Computed values

* Ni3Ge in P63/mmc: PET-OMat-S (machine-learned potential) atomic volume 11.4 Å³ per atom
* Ga2AlN3 in P3m1: HSE06 theoretical smallest direct gap 3.811 eV [experiment: Ga2AlN3 (alloy, P63mc): band gap = 4.09 eV (film, photoluminescence peak)]
* Lu3Ta2N5O2 in I4/mmm: EV93 electron effective mass 0.16 m0
* Pb7Bi2 in P-31m, ε_biax = -0.8% in the (0001) plane: r2SCAN (remark: doubtful: the k-mesh, or the interpolation on it, may be too coarse) density of electronic states g(E) within roughly 0.2 eV on either side of the Fermi level 0.596 states/eV per atom, elastic strain energy 1.189 meV atom⁻¹, average in-plane stress (tensile positive) -0.659 GPa
* Co5GaAs in P4/mmm: r2SCAN magnetic moment per atom 0.83 μB/atom
* RuNi2Al3 in P-3m1: HSEsol (remark: without LO-TO splitting) top zone-centre optical mode 375 cm⁻¹
* Cs2NaZnF6 in Fm-3m, ε_biax = +1% in the (111) plane: r2SCAN elastic strain energy 0.822 meV atom⁻¹, average in-plane stress (tensile positive) 0.785 GPa
* Hf2NbSn in Cmcm: HISS density of electronic states g(E) within roughly 0.2 eV on either side of the Fermi level 0.585 states/eV per atom
* Mg2Fe3Al in R-3m: r2SCAN (remark: doubtful) formation energy from the elements 0.04 eV/atom
* Ba2MgBi2 in Cmc21, ε = -2.4% along [010], all other strain components zero: HSE06 theoretical smallest direct gap 0.977 eV
* Na2AlF5 in Immm: PBEsol bulk modulus 55 GPa
* TiCr2AlC2 in P63/mmc: AM05 magnetic moment per atom 0.30 μB/atom
* Mg3CdPbSeTe4 in Cm: PBEsol mean Pb-site bond distance (CN = 4) 3.017 Å
* ilmenite-type CaSnO3: r2SCAN+rVV10 optical transition energy (median) 9.615 eV
* CoPd5 in Cmmm, 120° spiral spin structure: LDA maximum atom-resolved spin moment 2.136 μ_B
* BaSrNiSbO6 in F-43m, ε_biax = -2% in the (001) plane: PBEsol atomic volume 12.0 Å³ per atom
* MgSe in R3m: PBEsol atomic volume 26.2 Å³ per atom
* Ba2ZnAsBi in Cmc21: MACE-MPA-0 (machine-learned potential) (remark: without LO-TO splitting) top zone-centre optical mode 165 cm⁻¹
* BaSrPbRuO6 in F-43m: HSE06 (remark: not the ground state) density of electronic states g(E) within roughly 0.2 eV on either side of the Fermi level 0.092 states/eV per atom, spin polarization ratio near the Fermi energy 5.93 %, maximum atom-resolved spin moment 1.960 μ_B
* PbTi2SnO6 in Amm2, -1.5% [100] uniaxial strain: HSE06 theoretical smallest direct gap 2.635 eV, elastic strain energy 1.145 meV atom⁻¹, uniaxial stress σ (positive in tension) -1.846 GPa
* BaRhO3 in P63/mmc: r2SCAN mass per unit volume 6.702 g cm⁻³, a-axis length 5.760 Å, c-axis lattice parameter 4.971 Å
* Rh in Fm-3m: PBEsol atomic volume 13.5 Å³ per atom [experiment: volume = 13.75 Å³/atom (diffraction)]
* NaIn2I3 in Immm: LAK theoretical smallest direct gap 2.379 eV
* Nb4CoPt3Al4 in Pm: MACE-MPA-0 (machine-learned potential) Voigt–Reuss–Hill shear modulus 52.34 GPa, Young's modulus (Voigt–Reuss–Hill average) 144.1 GPa, ν (Hill average) 0.376, v_L (polycrystal) 5.169 km/s, aggregate shear-wave velocity V_S 2.302 km/s, θ_D^el 308.6 K